Computed values

We ran HSE06 on HgZn4S2Te3 (space group R3m) and found that its theoretical E_g^dir is 0.268 eV. When a (010)-oriented surface of orthorhombic IrIn3 (space group Pnma, No. 62) (8.3 Å thick layer) is calculated with HSE06 (remark: doubtful: it includes the strain energy of another functional's geometry), the specific surface energy is 0.96 J/m^2. We ran rev-vdW-DF2 on a sheet of orthorhombic AgHS (space group Aem2, No. 39) (1-layer-thick film) and found that its conduction band minimum below the vacuum level is 3.42 eV. We ran r2SCAN+rVV10 on trigonal In5AlN5As (space group P3m1, No. 156) and found that its theoretical electronic gap between occupied and empty levels is 0.000 eV. We ran HSE06 on Au(Hg) (site 3 of 4) in trigonal CdHg2Te3 (space group P3m1, No. 156) (substitution level 1/12) and found that its ΔE_sub is 0.94 eV. We ran DD-r2SCANH on Ag(Ti) in columbite TiO2 (Ag doping level: 12.5%) and found that its theoretical largest E_g near the Fermi energy is 1.792 eV, its theoretical electronic gap between occupied and empty levels is 1.147 eV, its total spin moment m_s of the cell is 1 μ_B and its max. atomic spin moment m_s is 0.371 μ_B. As measured, TiO2 (Pbcn) has a band gap of 3.18 eV (powder, nanostructure, valence-loss EELS and UV-VIS diffuse reflectance). We ran HISS on a (100)-oriented surface of orthorhombic InGa4P4Sb (space group Imm2, No. 44) (6.0 Å thick layer) and found that its theoretical bandgap is 1.25 eV. We ran MACE-MPA-0 (machine-learned potential) on hexagonal CoCu3 (space group P-6m2, No. 187) and found that its E_f is 0.08 eV atom⁻¹. We ran r2SCAN+SOC on a (010)-oriented surface of orthorhombic Ti6VRh5 (space group Cmmm, No. 65) (12.9 Å thick layer) (remark: doubtful: it includes the strain energy of another functional's geometry) and found that its specific surface energy is 1.97 J/m^2. When rhombohedral Ta17VN18 (space group R3m, No. 160) is calculated with TPSS, the DOS near E_F (about ±0.4 eV) is 0.059 states/eV per atom. We ran PET-OMat-S (machine-learned potential) on Ge(B) in triclinic In4GaBAs6 (space group P1, No. 1) (substitution level 1/4) and found that its ΔE_sub is -1.88 eV. When O(i)^{0} in rhombohedral Ba2Au3 (space group R-3m, No. 166) (35-atom simulation cell) is calculated with r2SCAN, the DOS near E_F (about ±0.4 eV) is 0.463 states/eV per atom. We ran r2SCAN on B(Si) in wurtz-stannite Cu2CdSiSe4 (substitution level 1/4) and found that its ΔE_sub is 1.22 eV. We ran HSE12s on the (110) surface of La2NiSn4 (space group Amm2) (8.0 Å film) (remark: doubtful: it includes the strain energy of another functional's geometry) and found that its specific surface energy is 1.03 J/m^2. We ran r2SCAN+rVV10 on a (110)-oriented surface of cubic NaTl2AlF6 (space group Fm-3m, No. 225) (5.9 Å thick layer) and found that its theoretical bandgap is 4.67 eV. We ran PBEsol on Rh2Co2Hg2AlGa (space group P-4m2) and found that its density is 11.93 g cm⁻³, its mean nearest-neighbor separation is 2.646 angstrom, its average distance d_avg from Al to the 8 nearest atoms is 2.650 angstrom and its average distance d_avg from Ga to the 8 nearest atoms is 2.647 angstrom.